Relaxed structures from a DFT study of interstitial B in PbS (Fm-3m)

They can include metastable forms and reference structures, such as a clean host or a free molecule. Learned potentials proposed many of the starting structures, and made any amorphous part.

A periodic cell (BPb27S27, charge +3), relaxed in r2SCAN+rVV10:
55
Lattice="8.9129 0 -8.9129 0 8.9129 -8.9129 8.9129 8.9129 0" pbc="T T T"
Pb 11.85 11.85 -17.807
S 8.989 9.016 -14.877
Pb 8.935 11.852 -14.89
Pb 14.835 11.867 -14.823
S 14.93 14.85 -14.818
Pb 11.936 14.864 -14.802
Pb 14.863 17.786 -14.844
Pb 8.878 6.098 -14.691
S 12.04 11.893 -14.705
Pb 8.934 8.792 -11.986
S 8.952 11.857 -12.044
Pb 11.915 11.866 -11.91
S 14.888 11.883 -11.856
Pb 14.84 14.837 -11.899
Pb 11.893 17.787 -11.876
S 8.947 5.877 -11.79
S 5.997 8.939 -11.835
S 11.9 8.907 -11.813
S 11.921 14.846 -11.808
Pb 8.439 11.312 -9.384
S 8.732 2.683 -9.086
Pb 14.841 11.785 -8.956
Pb 8.895 5.831 -8.932
S 6.032 5.877 -8.882
Pb 14.79 5.909 -8.9
Pb 3.13 6.096 -8.941
S 8.928 8.609 -8.905
Pb 5.839 8.799 -8.895
Pb 11.871 8.839 -8.895
S 14.869 8.875 -8.88
S 5.773 11.858 -8.878
S 11.992 6.048 -8.836
S 2.952 9.01 -8.84
S 9.156 14.325 -8.662
S 11.464 12.145 -8.618
B 9.952 12.88 -7.86
S 9.213 12.15 -6.343
S 6.087 2.967 -5.951
Pb 8.935 8.84 -5.957
S 3.053 5.951 -5.869
Pb 5.933 5.95 -5.913
Pb 3.026 8.87 -5.887
S 6.014 8.91 -5.929
S 11.961 8.911 -5.869
S 8.995 6.052 -5.832
Pb 3.175 2.901 -5.737
Pb 5.87 2.961 -3.04
Pb 2.999 5.949 -2.984
Pb 8.926 5.909 -3.037
Pb 5.926 8.858 -2.987
S 8.948 8.88 -2.962
Pb 8.869 11.79 -2.978
S 5.98 5.921 -2.934
S 2.97 2.966 -2.831
Pb 8.858 8.809 -0.05

A periodic cell (BPb64S64, charge +3), relaxed in r2SCAN+rVV10:
129
Lattice="-11.8838 0 11.8838 0 11.8838 11.8838 -11.8838 11.8838 0" pbc="T T T"
S -2.91 2.873 3.035
Pb -8.896 5.947 2.978
S -5.955 5.907 2.982
Pb -2.983 5.853 2.963
Pb -6.073 8.777 2.984
S -8.94 8.888 2.984
Pb -14.845 11.887 2.982
S -11.991 11.917 3.021
Pb -8.999 11.858 2.964
Pb -11.886 14.846 2.987
S -14.806 11.917 5.838
S -2.952 6.014 5.934
Pb -2.945 8.828 5.921
S -11.883 8.949 5.947
S -5.936 8.901 5.933
Pb -11.882 11.879 5.944
S -8.829 11.889 5.941
Pb -6.017 11.888 5.928
Pb -14.843 14.848 5.943
Pb -8.894 2.991 5.981
S -5.894 2.961 5.953
Pb -11.853 5.939 5.978
S -8.893 5.944 5.954
Pb -5.947 5.925 5.971
Pb -8.91 8.896 5.973
S -11.865 14.861 5.963
Pb -8.904 14.869 5.972
Pb -11.86 17.821 5.97
Pb -14.872 11.858 8.831
Pb -11.851 2.99 8.935
S -8.899 2.965 8.933
Pb -5.95 2.983 8.913
Pb -14.853 5.946 8.934
S -11.879 5.942 8.936
Pb -8.902 5.942 8.931
S -5.934 5.934 8.925
S -14.849 8.888 8.888
Pb -11.859 8.893 8.919
S -8.907 8.908 8.927
Pb -5.947 8.901 8.909
S -2.966 8.898 8.908
Pb -20.781 11.874 8.935
S -17.844 11.875 8.894
Pb -8.891 11.869 8.939
S -5.951 11.876 8.917
S -8.902 14.847 8.931
Pb -5.963 14.846 8.942
Pb -11.859 14.872 8.926
Pb -14.855 17.832 8.933
S -11.879 17.824 8.934
Pb -8.904 17.827 8.928
Pb -11.88 20.766 8.944
S -11.894 11.888 8.997
Pb -2.97 11.873 8.998
S -14.836 14.838 9.002
S -14.866 11.86 11.683
Pb -14.848 8.777 11.757
Pb -2.989 8.863 11.845
Pb -17.963 11.88 11.751
Pb -11.906 11.887 11.815
Pb -5.986 11.856 11.848
S -2.983 11.862 11.751
Pb -14.843 14.83 11.809
S -11.877 2.962 11.935
Pb -8.919 2.983 11.88
S -14.851 5.906 11.876
Pb -11.862 5.925 11.883
S -8.908 5.934 11.9
S -17.825 8.901 11.892
S -11.899 8.902 11.894
Pb -8.923 8.902 11.886
S -5.951 8.891 11.881
S -20.823 11.875 11.876
S -8.919 11.876 11.882
S -17.819 14.826 11.898
S -11.873 14.849 11.901
Pb -8.889 14.845 11.868
S -5.928 14.83 11.902
Pb -2.97 14.839 11.891
Pb -17.83 17.803 11.885
S -14.851 17.805 11.88
Pb -11.885 17.837 11.868
S -8.911 17.815 11.898
Pb -5.965 17.808 11.866
S -11.895 20.794 11.9
Pb -8.921 20.765 11.866
Pb -11.895 23.76 11.89
Pb -15.364 11.371 14.347
S -14.866 8.707 14.846
Pb -5.985 8.864 14.843
Pb -11.695 15.033 14.831
S -11.895 6.014 14.877
Pb -11.909 8.829 14.883
S -8.92 8.897 14.868
S -18.03 11.861 14.85
Pb -8.83 11.874 14.861
S -6.077 11.863 14.852
S -20.71 14.838 14.878
Pb -17.904 14.83 14.873
S -8.827 14.836 14.874
Pb -5.938 14.839 14.861
Pb -20.78 17.833 14.861
S -17.834 17.807 14.866
Pb -14.854 17.893 14.858
S -11.893 17.89 14.873
S -14.86 20.653 14.853
Pb -11.893 20.788 14.867
S -12.335 12.125 15.116
S -14.585 14.389 15.127
B -13.836 12.878 15.875
S -14.595 12.125 17.376
S -11.876 8.915 17.837
S -8.829 11.883 17.822
S -17.81 14.849 17.841
S -20.78 17.824 17.837
Pb -17.846 17.837 17.832
S -14.841 17.89 17.819
Pb -20.769 20.765 17.836
S -17.814 20.793 17.82
Pb -14.847 20.786 17.82
Pb -17.824 23.76 17.822
S -11.842 14.877 17.868
Pb -11.691 11.837 18.023
Pb -14.881 15.033 18.017
S -17.819 17.815 20.806
S -20.793 20.791 20.808
Pb -17.849 20.764 20.796
S -11.896 11.881 20.882
S -14.843 14.836 20.886

A periodic cell (BPb27S27, charge +1), relaxed in r2SCAN+rVV10 with forces of up to 0.11 eV/Å left:
55
Lattice="8.9129 0 -8.9129 0 8.9129 -8.9129 8.9129 8.9129 0" pbc="T T T"
Pb 8.933 8.922 -17.805
Pb 11.817 8.974 -14.924
S 11.811 11.882 -14.924
Pb 8.913 5.942 -14.821
S 8.869 8.95 -14.807
Pb 14.801 11.81 -14.812
S 14.537 14.868 -14.526
B 12.865 14.887 -13.891
S 12.242 14.867 -12.214
S 9.17 5.947 -11.858
Pb 8.963 8.955 -11.868
S 11.97 8.976 -11.941
Pb 11.93 11.806 -11.94
S 6.036 8.932 -11.802
Pb 14.909 8.945 -11.826
Pb 6.014 11.863 -11.815
S 8.989 11.867 -11.849
S 14.94 11.899 -11.807
Pb 8.963 14.861 -11.793
Pb 6.267 5.952 -11.562
S 12.184 5.955 -9.294
S 3.019 8.948 -8.954
Pb 11.907 8.931 -8.984
S 11.923 11.855 -8.958
Pb 5.959 2.936 -8.873
S 8.944 2.964 -8.879
Pb 3 5.937 -8.921
Pb 8.936 5.934 -8.907
S 8.959 8.896 -8.866
Pb 5.957 8.953 -8.872
Pb 8.938 11.874 -8.892
Pb 6.027 14.863 -8.878
S 14.903 8.942 -8.835
S 5.979 11.87 -8.841
S 8.993 14.849 -8.82
S 5.971 5.946 -8.671
Pb 11.208 5.872 -6.635
S 2.745 5.945 -6.183
S 11.819 8.905 -6.009
Pb 11.817 11.816 -6.018
Pb 5.886 0.088 -5.903
S 5.887 2.943 -5.866
Pb 8.84 2.945 -5.913
Pb 8.85 8.931 -5.92
S 5.888 8.971 -5.861
S 8.865 11.857 -5.902
Pb 5.817 5.951 -5.837
S 8.545 5.954 -5.641
Pb 3.088 5.954 -3.101
Pb 3.013 0.085 -3.031
Pb 0.045 2.938 -2.951
S 3.052 2.94 -3.029
S 8.991 8.945 -2.924
S 6.171 5.956 -2.76
Pb 2.998 2.948 -0.077

A periodic cell (BPb64S64, charge +1), relaxed in r2SCAN+rVV10 with forces of up to 0.12 eV/Å left:
129
Lattice="-11.8838 0 11.8838 0 11.8838 11.8838 -11.8838 11.8838 0" pbc="T T T"
Pb -5.906 2.972 2.999
S -2.951 2.967 3.009
S -5.93 5.948 2.969
Pb -8.899 5.97 2.983
S -8.905 8.921 2.968
S -11.884 11.897 2.983
S -11.67 15.007 5.646
Pb -3.057 2.952 5.848
Pb -11.898 11.799 5.837
S -5.902 2.969 5.95
S -2.971 5.913 5.929
S -8.914 5.962 5.935
Pb -5.93 5.961 5.946
S -11.873 8.942 5.901
Pb -8.898 8.925 5.93
S -5.924 8.918 5.932
S -14.922 11.832 5.865
S -8.96 11.901 5.936
Pb -5.942 11.887 5.944
Pb -8.912 2.977 5.955
Pb -12.638 14.222 8.152
S -9.05 2.979 8.949
Pb -6.031 2.975 8.915
S -11.896 5.882 8.89
Pb -8.935 5.938 8.905
S -5.973 5.966 8.907
Pb -2.978 5.956 8.922
Pb -11.897 8.843 8.89
S -14.887 8.943 8.912
S -8.926 8.932 8.91
Pb -5.933 8.908 8.902
Pb -0.024 8.87 8.881
S -2.999 8.962 8.918
Pb -14.951 11.799 8.887
Pb -8.935 11.799 8.936
S -17.804 11.897 8.902
S -5.894 11.897 8.909
Pb -2.986 11.862 8.902
S -11.891 17.861 8.896
S -11.786 11.676 9
S -9.341 14.892 9.143
S -15.145 15.01 9.113
B -11.06 14.915 9.73
S -11.649 14.89 11.448
S -11.847 2.977 11.731
S -14.85 11.901 11.826
S -2.948 11.904 11.843
Pb -11.87 17.899 11.825
S -11.872 20.786 11.847
Pb -14.83 2.977 11.878
Pb -11.879 5.932 11.851
Pb -5.935 5.949 11.879
Pb -17.803 5.97 11.888
S -14.848 5.961 11.872
S -8.911 5.951 11.872
Pb -20.772 8.917 11.896
S -17.815 8.921 11.875
Pb -14.856 8.922 11.888
S -11.875 8.929 11.861
Pb -8.89 8.907 11.895
S -5.932 8.918 11.879
Pb -2.975 8.913 11.87
Pb -11.852 11.799 11.853
S -20.79 11.908 11.879
Pb -17.816 11.882 11.887
S -8.887 11.899 11.897
Pb -5.911 11.866 11.874
Pb -20.793 14.855 11.884
S -17.769 14.859 11.899
Pb -14.899 14.867 11.882
S -5.855 14.864 11.893
S -8.904 17.846 11.879
S -14.857 17.853 11.879
Pb -8.725 14.853 12.059
Pb -11.87 2.975 14.754
S -11.879 5.965 14.812
Pb -14.841 11.89 14.846
S -5.946 11.892 14.84
Pb -2.984 11.854 14.836
S -17.819 17.832 14.85
S -11.871 17.839 14.845
S -14.848 20.789 14.847
Pb -11.882 20.781 14.825
Pb -14.839 5.961 14.857
Pb -8.907 5.952 14.852
Pb -17.812 8.917 14.855
S -14.851 8.918 14.86
Pb -11.883 8.909 14.851
S -8.902 8.919 14.852
Pb -20.782 11.881 14.857
S -17.819 11.89 14.85
S -11.88 11.899 14.893
Pb -8.913 11.864 14.875
S -20.767 14.859 14.9
Pb -17.79 14.855 14.876
S -14.834 14.857 14.941
Pb -11.845 14.853 14.902
S -8.897 14.863 14.927
Pb -14.84 17.815 14.851
Pb -17.818 20.78 14.851
S -11.812 14.89 17.649
Pb -11.863 5.957 17.809
Pb -14.853 8.916 17.818
Pb -8.916 8.911 17.812
S -11.867 8.961 17.788
S -14.883 11.865 17.789
Pb -11.886 11.862 17.802
S -8.944 11.901 17.834
Pb -5.951 11.855 17.802
Pb -20.786 14.866 17.77
S -17.732 14.858 17.836
Pb -14.858 14.851 17.811
Pb -17.818 17.816 17.828
S -14.858 17.812 17.81
Pb -11.881 17.825 17.801
S -20.789 17.852 17.812
S -17.82 20.79 17.818
Pb -14.877 20.778 17.791
S -11.86 11.912 20.811
Pb -8.956 11.875 20.794
Pb -11.902 14.843 20.767
Pb -17.766 14.852 20.834
S -17.824 17.841 20.798
Pb -14.868 17.822 20.788
Pb -20.843 17.902 20.801
S -20.825 20.785 20.797
Pb -17.845 20.78 20.785
S -15.022 14.889 20.859
Pb -11.874 11.877 23.714

A periodic cell (BPb27S27, charge +1), relaxed in r2SCAN+rVV10 with forces of up to 0.12 eV/Å left:
55
Lattice="8.9129 0 -8.9129 0 8.9129 -8.9129 8.9129 8.9129 0" pbc="T T T"
Pb 14.819 11.917 -14.876
Pb 12 14.92 -14.852
Pb 11.908 8.988 -14.835
S 8.963 9.108 -14.755
S 11.942 11.949 -14.791
S 14.888 14.906 -14.795
S 9.116 6.111 -12.235
S 5.985 8.879 -11.852
Pb 14.82 8.934 -11.909
Pb 8.927 8.957 -11.948
S 14.833 11.817 -11.923
Pb 11.864 11.923 -11.89
Pb 14.818 14.848 -11.934
Pb 11.925 5.997 -11.847
S 11.929 8.969 -11.828
S 8.919 11.93 -11.816
S 11.963 14.904 -11.824
Pb 8.319 5.28 -9.614
S 8.863 14.705 -9.135
Pb 8.864 11.953 -8.963
Pb 11.875 3.041 -8.9
Pb 14.754 5.939 -8.934
S 11.842 6.006 -8.851
Pb 5.852 8.922 -8.893
Pb 11.941 8.91 -8.901
S 14.855 8.936 -8.887
S 3.016 8.967 -8.854
S 5.989 11.891 -8.92
S 11.917 11.917 -8.852
Pb 14.733 11.856 -8.933
Pb 11.836 14.888 -8.906
S 5.734 6.006 -8.754
S 9.05 2.724 -8.723
S 8.98 8.476 -8.675
B 9.13 6.793 -8.034
S 8.993 6.253 -6.308
S 5.987 3.007 -5.951
Pb 8.93 3.037 -5.952
Pb 0.032 6.05 -6.05
Pb 5.937 0.088 -5.914
Pb 3.01 3.059 -5.928
S 3.056 6.029 -5.883
Pb 5.897 6.019 -5.936
S 5.999 8.973 -5.914
S 11.939 8.989 -5.876
S 8.967 12.082 -5.912
Pb 8.921 9.169 -5.78
Pb 8.888 11.948 -3.076
Pb 3.004 0.055 -2.951
Pb 5.929 2.991 -2.976
Pb 8.904 5.97 -2.986
S 2.968 3.013 -2.914
S 6.003 5.923 -2.908
S 8.954 8.975 -2.879
Pb 8.886 8.893 -0.024

A periodic cell (BPb64S64, charge +1), relaxed in r2SCAN+rVV10:
129
Lattice="-11.8838 0 11.8838 0 11.8838 11.8838 -11.8838 11.8838 0" pbc="T T T"
Pb -3.647 5.209 2.204
Pb -0.005 2.985 2.985
S -8.891 8.915 2.972
Pb -6.034 8.903 2.99
S -11.882 11.849 2.969
S -6.186 6.044 3.08
S -2.847 2.69 3.151
S -2.932 6.181 5.484
S -5.941 2.981 5.889
S -8.892 5.947 5.935
Pb -6.029 5.971 5.915
Pb -8.932 8.93 5.947
Pb -11.887 11.89 5.94
S -8.922 11.889 5.943
Pb -14.85 14.792 5.928
Pb -8.923 14.85 5.926
S -11.892 8.923 5.951
S -5.945 8.934 5.954
S -14.862 11.931 5.958
S -11.873 14.869 5.963
Pb -2.977 9.096 6.122
Pb -8.93 0.015 8.915
Pb -11.886 2.988 8.918
S -8.928 2.977 8.903
Pb -5.96 2.98 8.904
Pb -8.925 5.938 8.914
S -11.876 5.953 8.861
Pb -17.838 8.928 8.913
Pb -11.889 8.924 8.915
S -8.922 8.919 8.912
Pb -5.977 8.909 8.93
S -17.845 11.888 8.917
Pb -14.868 11.906 8.933
S -11.885 11.895 8.911
Pb -8.935 11.888 8.909
S -5.948 11.88 8.912
Pb -2.983 11.922 8.937
Pb -5.994 14.838 8.887
Pb -11.906 14.865 8.91
S -8.937 14.861 8.895
S -11.893 17.838 8.888
Pb -8.942 17.824 8.884
S -5.949 5.946 8.958
S -14.864 8.943 8.959
S -2.976 8.934 8.996
S -14.872 14.88 8.99
Pb -14.862 17.857 8.955
S -14.701 6.138 11.586
S -14.813 17.881 11.711
Pb -14.85 8.919 11.821
Pb -8.946 14.825 11.846
S -6.016 14.795 11.81
Pb -3.023 14.766 11.806
Pb -11.892 17.828 11.848
Pb -11.886 0.011 11.889
S -11.941 2.981 11.899
Pb -8.937 2.969 11.868
S -8.859 5.94 11.861
Pb -5.97 5.93 11.872
Pb -11.87 5.96 11.88
S -17.84 8.865 11.883
S -11.873 8.939 11.896
Pb -8.921 8.905 11.867
S -5.951 8.89 11.89
Pb -2.982 8.914 11.893
S -20.806 11.88 11.88
Pb -17.835 11.876 11.881
Pb -11.91 11.889 11.884
S -8.929 11.871 11.882
Pb -5.988 11.869 11.857
S -2.986 11.913 11.887
S -14.86 11.963 11.893
S -17.869 14.824 11.851
Pb -14.877 14.843 11.86
S -11.917 14.87 11.895
S -8.881 17.817 11.857
S -11.893 20.805 11.9
S -11.897 5.93 14.829
Pb -8.986 5.928 14.827
Pb -5.971 8.876 14.847
Pb -20.814 11.896 14.845
Pb -8.951 11.874 14.848
Pb -6.036 14.749 14.822
S -20.759 14.846 14.847
Pb -11.905 14.84 14.844
S -8.891 14.838 14.841
Pb -17.875 14.853 14.837
Pb -14.894 17.813 14.822
S -11.97 17.803 14.828
Pb -9.012 17.812 14.83
Pb -11.819 8.868 14.864
S -8.931 8.901 14.859
S -17.84 11.93 14.863
Pb -14.871 11.943 14.879
S -11.903 11.87 14.859
S -5.962 11.899 14.856
S -14.84 14.719 14.91
S -17.85 17.851 14.896
S -14.857 20.662 14.895
Pb -11.9 20.784 14.85
Pb -14.858 23.674 14.861
S -14.816 8.518 15.086
B -14.78 6.785 15.655
S -14.851 17.86 17.668
Pb -11.815 5.961 17.765
S -11.867 8.935 17.842
Pb -8.913 8.935 17.838
Pb -17.861 11.91 17.811
Pb -11.869 11.908 17.829
S -8.92 11.89 17.826
Pb -5.959 11.897 17.827
S -14.858 11.957 17.823
S -17.827 14.877 17.79
Pb -14.867 14.87 17.816
S -11.885 14.875 17.832
Pb -8.917 14.853 17.822
S -20.819 17.834 17.804
Pb -17.84 17.835 17.768
Pb -11.889 17.832 17.799
S -17.811 20.804 17.819
Pb -14.863 20.79 17.804
Pb -14.857 17.832 20.691
S -11.898 11.896 20.8
S -14.88 14.877 20.839
S -17.84 17.825 20.815
Pb -23.756 20.808 20.811
S -20.804 20.804 20.8
Pb -17.928 17.813 23.645
Pb -20.808 20.808 23.76

A periodic cell (BPb27S27, charge +1), relaxed in r2SCAN+rVV10 with forces of up to 0.14 eV/Å left:
55
Lattice="8.9129 0 -8.9129 0 8.9129 -8.9129 8.9129 8.9129 0" pbc="T T T"
Pb 8.912 6.013 -14.863
Pb 11.806 8.854 -14.864
S 11.912 11.75 -14.875
Pb 12.037 14.655 -14.873
S 14.939 14.779 -14.88
Pb 5.957 8.932 -14.817
S 8.705 9.136 -14.839
Pb 14.771 11.866 -14.846
S 8.873 11.841 -11.964
Pb 5.933 5.933 -11.867
S 8.916 5.898 -11.896
S 5.963 8.923 -11.928
S 11.897 8.886 -11.928
Pb 5.951 11.874 -11.897
Pb 11.876 11.872 -11.863
S 11.881 14.843 -11.907
Pb 8.9 3.036 -11.788
Pb 2.966 8.895 -11.812
Pb 8.889 8.938 -11.793
Pb 14.795 8.93 -11.802
S 14.772 11.935 -11.841
Pb 8.922 14.863 -11.833
S 8.896 2.997 -8.982
Pb 8.913 5.99 -8.992
S 2.951 8.91 -8.991
Pb 11.828 8.887 -9.004
S 14.807 8.906 -8.976
Pb 8.907 11.878 -8.954
S 11.883 11.89 -8.955
S 8.893 14.879 -8.976
Pb 8.887 0.018 -8.891
S 5.914 5.939 -8.946
S 11.865 5.937 -8.939
Pb 5.955 8.888 -8.91
S 8.9 8.925 -8.946
S 5.918 11.882 -8.9
Pb 14.828 11.885 -8.917
Pb 11.886 14.821 -8.938
S 9.158 12.234 -6.167
S 5.624 8.704 -6.08
S 3.085 5.806 -5.959
Pb 5.905 5.908 -5.957
S 9.139 6.429 -6.008
B 9.758 8.118 -6.044
S 11.486 8.655 -6.047
Pb 11.895 11.878 -5.971
S 5.997 2.908 -5.946
Pb 8.869 2.957 -5.94
Pb 8.207 9.712 -5.346
S 2.914 2.967 -2.983
Pb 3.007 5.898 -2.967
S 5.934 5.965 -2.981
S 8.979 8.785 -2.802
Pb 2.971 2.944 -0.054
Pb 5.935 5.923 -0.034

A periodic cell (BPb64S64, charge +1), relaxed in r2SCAN+rVV10:
129
Lattice="-11.8838 0 11.8838 0 11.8838 11.8838 -11.8838 11.8838 0" pbc="T T T"
Pb -2.975 2.983 0.027
Pb -5.952 5.95 0.002
Pb -8.906 8.915 0.012
Pb -2.978 0.021 2.971
Pb -5.938 2.967 2.991
S -2.971 2.998 2.977
S -5.935 5.921 2.957
S -8.974 8.906 2.958
Pb -5.945 8.899 2.962
S -11.882 11.867 2.965
S -6.235 8.716 5.803
Pb -8.88 2.942 5.947
S -5.932 2.893 5.943
Pb -11.885 5.942 5.948
S -8.854 5.907 5.942
Pb -5.992 5.937 5.932
S -2.723 6.337 5.904
S -12.027 8.878 5.942
Pb -9.008 8.899 5.941
Pb -11.877 11.863 5.944
S -14.789 12.028 5.904
Pb -14.825 14.799 5.947
S -11.888 14.779 5.942
Pb -8.883 14.816 5.946
Pb -14.864 8.931 5.965
Pb -17.833 11.89 5.961
S -8.857 11.861 5.955
Pb -6.007 11.973 5.983
Pb -3.722 9.654 6.587
Pb -11.872 2.955 8.923
S -8.908 2.961 8.922
S -11.887 5.93 8.897
Pb -8.902 5.925 8.919
Pb -14.85 5.984 8.922
S -5.944 5.982 8.926
Pb -17.837 8.921 8.947
S -14.846 8.888 8.901
Pb -11.928 8.9 8.937
S -8.913 8.906 8.907
Pb -14.871 11.885 8.935
S -11.917 11.859 8.909
S -14.848 14.806 8.912
Pb -11.893 14.828 8.939
Pb -17.821 14.854 8.914
S -8.914 14.851 8.912
S -11.87 17.8 8.914
Pb -8.89 17.829 8.938
Pb -6.045 8.929 9.013
S -17.866 11.909 8.958
Pb -8.929 11.895 8.951
S -6.011 11.946 8.973
Pb -5.962 14.87 8.953
Pb -14.827 17.838 8.996
Pb -11.91 20.767 9.005
S -2.897 8.809 9.137
S -17.847 8.915 11.834
S -14.859 11.891 11.831
S -2.982 11.898 11.844
Pb -11.881 0.001 11.883
S -11.887 2.963 11.885
Pb -11.867 5.918 11.885
S -8.911 5.935 11.885
S -14.854 5.953 11.893
Pb -14.881 8.933 11.938
S -11.909 8.904 11.905
Pb -8.93 8.913 11.912
S -5.972 8.918 11.858
S -20.804 11.878 11.888
Pb -17.832 11.886 11.899
Pb -11.893 11.889 11.883
S -8.928 11.875 11.898
Pb -5.97 11.909 11.907
Pb -20.79 14.839 11.89
Pb -14.86 14.842 11.886
S -11.884 14.849 11.885
Pb -8.913 14.847 11.898
S -17.831 14.857 11.883
S -5.943 14.867 11.893
Pb -17.831 17.816 11.891
S -14.853 17.821 11.861
Pb -11.87 17.803 11.899
S -8.912 17.818 11.887
S -11.893 20.79 11.865
Pb -14.867 20.808 11.971
Pb -11.881 2.952 14.832
S -11.871 5.928 14.836
Pb -8.897 5.936 14.834
Pb -14.844 5.994 14.777
S -14.894 8.94 14.831
Pb -11.945 8.894 14.79
S -8.956 8.904 14.849
Pb -20.788 11.867 14.844
Pb -14.843 11.881 14.837
S -11.868 11.874 14.835
Pb -17.818 14.847 14.845
Pb -11.883 14.847 14.847
S -14.862 14.898 14.837
Pb -5.968 8.912 14.872
S -17.818 11.876 14.908
Pb -8.911 11.873 14.867
S -5.938 11.876 14.875
S -20.798 14.844 14.861
S -8.921 14.848 14.851
S -17.812 17.821 14.862
Pb -14.854 17.839 14.856
S -11.879 17.82 14.863
Pb -8.908 17.814 14.852
S -14.905 20.832 14.921
Pb -11.905 20.788 14.865
S -14.661 12.18 17.676
B -14.031 8.059 17.785
S -12.326 8.672 17.797
Pb -11.886 11.943 17.813
S -8.829 11.863 17.828
S -17.82 14.824 17.834
S -11.857 14.808 17.829
Pb -14.842 14.957 17.814
Pb -23.57 17.637 17.828
S -20.701 17.81 17.826
Pb -17.805 17.826 17.833
S -14.804 17.968 17.817
S -17.99 20.745 17.798
Pb -20.746 20.767 17.837
S -11.938 11.867 20.791
S -14.851 14.837 20.802
S -17.816 17.847 20.802
S -20.773 20.788 20.793
Pb -20.8 23.758 20.798
Pb -14.877 11.988 20.87

A periodic cell (BPb27S27, charge +3), relaxed in HSE06:
55
Lattice="8.9129 0 -8.9129 0 8.9129 -8.9129 8.9129 8.9129 0" pbc="T T T"
S 8.914 8.906 -14.826
S 12.229 12.29 -14.509
S 14.514 14.493 -14.511
B 13.37 13.395 -13.366
S 14.511 12.288 -12.225
S 12.225 14.492 -12.22
S 9.047 5.921 -11.885
S 11.925 8.748 -11.885
Pb 8.904 8.913 -11.906
S 5.966 9.093 -11.86
Pb 5.966 11.888 -11.858
S 8.796 11.889 -11.887
Pb 6.173 6.182 -11.656
Pb 11.669 11.657 -11.675
S 11.91 5.92 -9.039
S 5.943 11.888 -9.026
Pb 5.953 2.939 -8.873
S 8.921 2.969 -8.907
Pb 8.91 5.923 -8.916
Pb 2.938 5.953 -8.89
S 3.003 8.907 -8.914
Pb 5.92 8.915 -8.923
S 8.935 8.888 -8.894
Pb 11.864 8.895 -8.942
S 14.868 8.904 -8.876
Pb 8.904 11.865 -8.919
S 8.927 14.833 -8.905
S 5.942 5.922 -8.782
S 11.897 11.887 -8.797
Pb 11.652 6.18 -6.175
Pb 6.153 11.661 -6.155
S 6.074 2.804 -6.069
S 2.829 6.126 -6.082
Pb 8.865 2.938 -5.969
Pb 0.021 5.956 -5.977
Pb 2.927 8.904 -5.985
Pb 8.884 8.897 -5.964
Pb 14.836 8.916 -5.968
Pb 11.849 11.877 -5.976
Pb 5.942 5.937 -5.945
S 8.783 5.917 -5.918
S 5.942 8.751 -5.904
S 11.902 9.095 -5.927
S 9.031 11.885 -5.933
Pb 0.04 2.937 -2.959
Pb 2.969 5.938 -2.971
Pb 8.884 5.961 -2.954
Pb 5.942 8.913 -2.971
S 8.953 8.902 -2.96
Pb 11.858 8.916 -2.993
S 2.843 2.803 -2.841
S 6.091 6.131 -2.826
Pb 2.945 2.939 -0.049
Pb 5.96 5.96 -0.03
Pb 8.891 8.909 -0.021

A periodic cell (BPb27S27, charge +2, net moment 1 μB), relaxed in HSE06:
55
Lattice="8.9129 0 -8.9129 0 8.9129 -8.9129 8.9129 8.9129 0" pbc="T T T"
Pb 14.797 14.768 -17.784
Pb 9.577 9.5 -17.168
S 14.867 14.858 -14.887
Pb 5.948 8.909 -14.806
Pb 14.898 11.917 -14.809
S 11.915 11.954 -14.825
Pb 11.942 14.878 -14.799
Pb 8.931 5.974 -14.727
Pb 11.996 8.952 -14.746
Pb 8.947 11.988 -14.676
S 8.796 8.905 -14.537
S 5.83 8.888 -11.994
Pb 14.724 8.931 -12.018
S 8.871 5.842 -11.919
Pb 3.022 8.909 -11.879
S 11.79 8.932 -11.876
S 14.828 11.879 -11.911
Pb 8.96 14.769 -11.943
Pb 14.849 14.832 -11.892
S 11.854 14.858 -11.874
Pb 8.93 3.024 -11.809
Pb 8.921 8.944 -11.766
S 8.885 11.826 -11.84
Pb 11.932 11.919 -11.845
S 15.354 8.726 -9.116
S 8.771 15.454 -9.057
S 5.907 5.841 -8.957
S 3.298 8.903 -9.029
Pb 6.016 3.021 -8.898
S 8.899 3.265 -8.924
Pb 3.099 5.974 -8.899
S 11.878 5.977 -8.899
Pb 6.064 8.942 -8.907
S 5.987 11.827 -8.941
S 11.906 11.929 -8.882
Pb 3.152 11.988 -8.882
Pb 8.995 6.02 -8.833
Pb 11.941 8.995 -8.835
Pb 9.034 11.929 -8.795
S 9.168 9.175 -8.665
S 5.98 3 -5.969
S 8.926 5.979 -5.951
S 5.95 8.931 -6.036
S 11.869 8.967 -5.955
Pb 3.027 3.017 -5.889
Pb 5.943 5.928 -5.908
S 2.978 6.007 -5.935
Pb 8.994 8.996 -5.891
S 8.944 11.93 -5.922
Pb 5.934 2.98 -2.983
Pb 3.008 5.929 -2.973
S 5.901 5.922 -3.013
S 2.945 3 -2.934
S 8.709 8.724 -2.478
B 8.066 8.105 -0.85
